Compound	Symmetry	Case	Method	Remark	Result	experimental value
K4CuAgSbBi	Cm	+1.5% uniaxial strain along [001]	DFT-PBEsol	-	computed smallest direct gap 1.171 eV	-
Fr9Bi2Sb	Immm	(010) biaxial strain, ε_∥ = -2.25%, ε_⊥ = 0	HISS+SOC	doubtful: the gap is so narrow that the bands may be crossed or inverted	computed smallest direct gap 0.315 eV	-
cotunnite hafnia	Pnma	under uniaxial strain of +2% in the [010] direction, other dimensions fixed	WC	-	computed smallest direct gap 3.512 eV	unstrained HfO2 (monoclinic, P21/c): smallest direct gap 5.61 eV (powder, 300 K, diffuse reflectance)
KSrHfNbO6	F-43m	-	DFT (r2SCAN)	-	computed smallest direct gap 2.937 eV	-
C5H4N2O3S2	P-1	-	DFT (LDA)	-	computed smallest direct gap 2.264 eV	-
BaTa2Se2S4	Cm	under 1 GPa	rev-vdW-DF2	-	computed smallest direct gap 1.065 eV	-
Sr2CaMgCl8	Cmmm	(100) biaxial strain, ε_∥ = +2%, ε_⊥ = 0	mBJ	-	computed smallest direct gap 6.578 eV	-
C13H11Br2N2Sb	Cm	under biaxial strain of +0.8% in the (001) plane	hybrid DFT (HSE06)	-	computed smallest direct gap 2.998 eV; energy relative to the unstrained cell 0.005 meV/atom; mean in-plane stress, positive in tension 0.031 GPa	-